Computed values

Ti₅S₄ (space group I4/m, tetragonal) by DFT (PBEsol) => wavenumber of the lowest-lying optical phonon at the Brillouin zone centre (negative if imaginary) 144.4 cm-1
MgAl2O4 spinel (space group Fd-3m), -1.2% uniaxial strain along [111] by r2SCAN meta-GGA => wavenumber of the lowest-lying optical phonon at the Brillouin zone centre (negative if imaginary) 263.8 cm-1, one-third of the trace of the high-frequency dielectric tensor 2.899, directionally averaged long-wavelength refractive index 1.702, birefringence Δn (n_e − n_o) -0.006 [experiment: unstrained MgAl2O4 (Fd-3m): electronic permittivity 2.77 (300 K, infrared reflectance); unstrained MgAl2O4 (spinel, Fd-3m): refractive index 1.719 (at 589 nm, natural mineral)]
LuMn₂Si₂ (space group I4/mmm, tetragonal) by DFT (PBEsol) => wavenumber of the lowest-lying optical phonon at the Brillouin zone centre (negative if imaginary) 133.6 cm-1
LaSnN (space group P4/nmm, tetragonal) by MACE-MPA-0 (machine-learned potential) => wavenumber of the lowest-lying optical phonon at the Brillouin zone centre (negative if imaginary) 46.61 cm-1
Ti₄CoPd (space group Cmmm, orthorhombic) by DFT (PBEsol) => wavenumber of the lowest-lying optical phonon at the Brillouin zone centre (negative if imaginary) 119.2 cm-1
Hf₂WGa₃ (space group R3̄m, rhombohedral) by r2SCAN meta-GGA => wavenumber of the lowest-lying optical phonon at the Brillouin zone centre (negative if imaginary) 77.78 cm-1
RhCu₅ (space group R32, rhombohedral) by PET-OMAD-S (machine-learned potential) => wavenumber of the lowest-lying optical phonon at the Brillouin zone centre (negative if imaginary) 99.73 cm-1
Nb₃B₄ (space group Immm, orthorhombic) by MACE-MPA-0 (machine-learned potential) => wavenumber of the lowest-lying optical phonon at the Brillouin zone centre (negative if imaginary) 194.8 cm-1
Ca₃YAl₈ (space group P3m1, trigonal) by DFT (PBEsol) => wavenumber of the lowest-lying optical phonon at the Brillouin zone centre (negative if imaginary) 119.3 cm-1, basal-plane resistivity due to electron-phonon scattering at room temperature 25.84 micro-ohm cm, phonon-limited resistivity along the c axis at room temperature 23.30 micro-ohm cm, electron-phonon coupling constant λ 0.351, electronic mean free path ℓ at room temperature 7.199 nm
Y2GeS (space group R-3m) by DFT (PBEsol) => wavenumber of the lowest-lying optical phonon at the Brillouin zone centre (negative if imaginary) 135.0 cm-1
MgScPt (space group Cmcm, orthorhombic), -3% (001) biaxial strain by DFT (PBEsol) => wavenumber of the lowest-lying optical phonon at the Brillouin zone centre (negative if imaginary) 57.49 cm-1
OsOI₂ (space group Immm, orthorhombic) by optB88-vdW => wavenumber of the lowest-lying optical phonon at the Brillouin zone centre (negative if imaginary) 61.58 cm-1
OsOCl₂ (space group Immm, orthorhombic) by vdW-DF-cx => wavenumber of the lowest-lying optical phonon at the Brillouin zone centre (negative if imaginary) 143.0 cm-1
K2NaNbSe4 (space group I-42m) by r2SCAN meta-GGA => wavenumber of the lowest-lying optical phonon at the Brillouin zone centre (negative if imaginary) 62.88 cm-1
WMoCrC₃ (space group P6̄, hexagonal) by DFT (PBEsol) => wavenumber of the lowest-lying optical phonon at the Brillouin zone centre (negative if imaginary) 231.9 cm-1
BaEu₃Zn₂ (space group P4mm, tetragonal) by HSE06 hybrid DFT => wavenumber of the lowest-lying optical phonon at the Brillouin zone centre (negative if imaginary) 28.00 cm-1
Al₃AsSb₂ (space group P3m1, trigonal), pressurized to 2 GPa by r2SCAN meta-GGA => wavenumber of the lowest-lying optical phonon at the Brillouin zone centre (negative if imaginary) 48.28 cm-1, average lattice thermal conductivity at room temperature 38.78 W/m·K, lattice thermal conductivity κ_⊥ (normal to c) at room temperature 41.13 W/m·K, lattice thermal conductivity in the c direction at room temperature 34.09 W/m·K, orientation-averaged phonon thermal conductivity at room temperature for isotopically pure material 39.61 W/m·K
Pb5SnTe6 (space group C2/m) by GFN1-xTB (tight binding) => wavenumber of the lowest-lying optical phonon at the Brillouin zone centre (negative if imaginary) 37.21 cm-1
Heusler TiCo₂Al (space group Fm3̄m, cubic), +2.4% (001) biaxial strain by r2SCAN meta-GGA => wavenumber of the lowest-lying optical phonon at the Brillouin zone centre (negative if imaginary) 216.2 cm-1
NaAg₄Br₅ (space group I4/mmm, tetragonal) by DFT (PBEsol) => wavenumber of the lowest-lying optical phonon at the Brillouin zone centre (negative if imaginary) 19.22 cm-1, one-third of the trace of the high-frequency dielectric tensor 5.704, directionally averaged long-wavelength refractive index 2.388, birefringence Δn (n_e − n_o) -0.026
SrMgCu₂Zn₂ (space group P3̄m1, trigonal) by DFT-LDA => wavenumber of the lowest-lying optical phonon at the Brillouin zone centre (negative if imaginary) 97.11 cm-1
La₃FeBi (space group R3m, rhombohedral), +1% (0001) biaxial strain by HSE06 hybrid DFT => wavenumber of the lowest-lying optical phonon at the Brillouin zone centre (negative if imaginary) -84.35 cm-1
ordered AlAs₀.₇₅Sb₀.₂₅ (space group Pmm2, orthorhombic), pressurized to 6 GPa by DFT (PBEsol) => wavenumber of the lowest-lying optical phonon at the Brillouin zone centre (negative if imaginary) 52.73 cm-1, average lattice thermal conductivity at room temperature 25.16 W/m·K, orientation-averaged phonon thermal conductivity at room temperature for isotopically pure material 25.39 W/m·K
aluminum nitride (space group P4₂/mnm, tetragonal), +1% (110) biaxial strain by DFT (PBEsol) => wavenumber of the lowest-lying optical phonon at the Brillouin zone centre (negative if imaginary) 145.9 cm-1, average lattice thermal conductivity at room temperature 202.7 W/m·K, lattice thermal conductivity κ_⊥ (normal to c) at room temperature 176.0 W/m·K, lattice thermal conductivity in the c direction at room temperature 256.2 W/m·K, orientation-averaged phonon thermal conductivity at room temperature for isotopically pure material 202.9 W/m·K [experiment: unstrained AlN (P63mc): thermal conductivity 260 W/(m K) (substrate ceramic); unstrained AlN (hexagonal, P63mc): thermal conductivity 285 W/(m K); unstrained AlN (wurtzite, P63mc): thermal conductivity 2.85 W/(cm K) (300 K, highest measured value)]
CdIn4Sb4S (space group R3m) by DFT (PBEsol) => wavenumber of the lowest-lying optical phonon at the Brillouin zone centre (negative if imaginary) 23.79 cm-1, average lattice thermal conductivity at room temperature 4.187 W/m·K, lattice thermal conductivity κ_⊥ (normal to c) at room temperature 4.392 W/m·K, orientation-averaged phonon thermal conductivity at room temperature for isotopically pure material 4.202 W/m·K
LuSbO₄ (space group P2/c, monoclinic), lattice fixed to that of LuBiO₄ by HSE06 hybrid DFT => wavenumber of the lowest-lying optical phonon at the Brillouin zone centre (negative if imaginary) 39.04 cm-1
full-Heusler MnCo₂Ge, under uniaxial strain of +0.8% in the [111] direction by r2SCAN meta-GGA => wavenumber of the lowest-lying optical phonon at the Brillouin zone centre (negative if imaginary) 214.6 cm-1
HfTiIr₂Zn₂Ga₂ (space group P4̄m2, tetragonal) by DFT (PBEsol) => wavenumber of the lowest-lying optical phonon at the Brillouin zone centre (negative if imaginary) 70.21 cm-1
CsAgAlF₆ (space group C2, monoclinic) by SevenNet-0 (machine-learned potential) (remark: doubtful) => wavenumber of the lowest-lying optical phonon at the Brillouin zone centre (negative if imaginary) 57.35 cm-1
Sc₂TiZn₃ (space group Cmmm, orthorhombic) by DFT (PBEsol) => wavenumber of the lowest-lying optical phonon at the Brillouin zone centre (negative if imaginary) 36.53 cm-1
TiNbAu (space group P4/nmm), +2.4% uniaxial strain along [100], other dimensions held by MACE-MPA-0 (machine-learned potential) => wavenumber of the lowest-lying optical phonon at the Brillouin zone centre (negative if imaginary) 72.42 cm-1
Hg7S5Se2 (space group R3m) by r2SCAN meta-GGA => wavenumber of the lowest-lying optical phonon at the Brillouin zone centre (negative if imaginary) 13.94 cm-1